AlPS$_4$ (aluminum thiophosphate) (space group I$\bar{4}$, no. 82); HSE; cell volume per atom: 23.1 A^3/atom [experimental value: AlPS4 (P222): volume 23.99 Å³/atom (diffraction)]
K$_2$Si$_2$O$_5$ (potassium disilicate) (space group Cmme, no. 67); HSE; theoretical minimum direct band gap: 5.96 eV
Ho3Cu3AlSi2 (space group Pnma); r²SCAN; average energy of a set of vacancies: 1.73 eV
Au$_2$TbLa$_3$As$_4$ (space group R$\bar{3}$m, no. 166), neutral Tb monovacancy, terbium-rich environment; r²SCAN; formation enthalpy: 4.96 eV